ordered CoAgSi1.5Ge0.5 [No. 6] / DFT-PBE / volume: 15 Å3/atom
PbZrO3 [No. 99] / DFT (LDA) / volume: 14 Å3/atom; vs experimental value: PbZrO3 (Pbam): volume = 14.27 Å³/atom (100 K, diffraction)
diamond-cubic Ge [Fd-3m] / MACE-MPA-0 (machine-learned potential) / volume: 23 Å3/atom; vs experimental value: volume = 22.64 Å³/atom (298 K, diffraction)
cubic Rb2PtI6 / BLYP / volume: 44 Å3/atom; vs experimental value: volume = 39.20 Å³/atom (diffraction)